Computed values

Within MACE-MPA-0 (machine-learned potential), SrSnO3 (Imma) (+3.6% uniaxial strain along [010]) is found to have a volume of 14.0 Å³ per atom. In experiments on unstrained SrSnO3 (Pnma), the volume is 13.13 Å³/atom (diffraction).
Within hybrid DFT (HSE06), KTaO3 (Pm-3m) (-2% biaxial strain in the (110) plane) is found to have a volume of 12.3 Å³ per atom. As measured, unstrained KTaO3 (Pm-3m) has a volume of 12.69 Å³/atom (298 K, diffraction).
Within MEAM (force field), Ti3Ni4 (R-3) (at 6 GPa) is found to have a volume of 12.6 Å³ per atom. Measurements on Ti3Ni4 (R-3) at ambient pressure find a volume of 13.23 Å³/atom (diffraction).
Within r2SCAN+D3(BJ), WCl6 (R-3) is found to have a volume of 25.3 Å³ per atom. Experiment gives WCl6 (R-3) a volume of 25.50 Å³/atom (diffraction).
Cr2Hf2C3 (R3m) was studied in DFT (r2SCAN), where its volume equals 11.4 Å³ per atom.
Within MACE-MPA-0 (machine-learned potential), Sc4IrCu3 (P4/mmm) is found to have a volume of 17.2 Å³ per atom.
Within DFT-PBEsol, MnRhAs (P-62m) (spins parallel) is found to have a volume of 14.1 Å³ per atom. When MnRhAs (P-62m) is measured, the volume is 15.02 Å³/atom (diffraction).
Rb2K2CdBi2 (R-3m) (-1% biaxial strain in the (10-10) plane) was studied in SevenNet-l3i5 (machine-learned potential), where its volume equals 51.2 Å³ per atom.
NaPtTl2F6 (I4/mmm) was studied in DFT (r2SCAN), where its volume equals 15.9 Å³ per atom.
thiourea (CH4N2S) phase VI (Pnma) (at 6 GPa) was studied in r2SCAN+D3(BJ), where its volume equals 8.3 Å³ per atom.
PtTaCl6 (C2/m) was studied in rev-vdW-DF2, where its volume equals 24.5 Å³ per atom.
Within DFT (r2SCAN), VCoSi (Pnma) (+3% biaxial strain in the (010) plane) is found to have a volume of 12.1 Å³ per atom. Measurements on unstrained VCoSi (Pnma) find a volume of 12.23 Å³/atom (293 K, diffraction).
Within MS1, InGa2BSb4 (R3m) is found to have a volume of 27.6 Å³ per atom.
Within TM, Cr2GaC MAX phase is found to have a volume of 10.8 Å³ per atom.
C8H8ClNO6 (P-1) (at 2 GPa) was studied in HSE06+D3, where its volume equals 9.1 Å³ per atom. In experiments on C8H8ClNO6 (P-1) at ambient pressure, the volume is 10.37 Å³/atom (223 K, diffraction).
Within PET-MAD-S 1.6 (machine-learned potential), rutile SnO2 (P42/mnm) (+1.6% uniaxial strain along [110]) is found to have a volume of 12.2 Å³ per atom. In experiments on unstrained SnO2 (P42/mnm), the volume is 11.92 Å³/atom (diffraction).
Sc4ZrSe (C2/c) was studied in MACE-MPA-0 (machine-learned potential), where its volume equals 24.2 Å³ per atom.
Within DFT (r2SCAN), Sr2SeTe (P4/nmm) is found to have a volume of 39.9 Å³ per atom.
Pb2HfTiO6 (I4/mmm) was studied in DFT (r2SCAN), where its volume equals 13.1 Å³ per atom.
Zr5Cu3 (P4/mmm) (+0.5% biaxial strain in the (001) plane) was studied in MACE-MPA-0 (machine-learned potential), where its volume equals 19.1 Å³ per atom.
Within SevenNet-l3i5 (machine-learned potential), ordered CdBeSe0.5Te1.5 (P3m1) is found to have a volume of 28.0 Å³ per atom.
B2 TiRu (Pm-3m) (-1.5% uniaxial strain along [111]) was studied in DFT-PBEsol, where its volume equals 14.0 Å³ per atom. Measurements on unstrained TiRu (Pm-3m) find a volume of 14.42 Å³/atom (diffraction).
Within DFT (r2SCAN), IrNi12Ga3 (P4/mmm) is found to have a volume of 11.2 Å³ per atom.
Within MACE-MPA-0 (machine-learned potential), Ta7Co6 (R-3m) is found to have a volume of 14.4 Å³ per atom.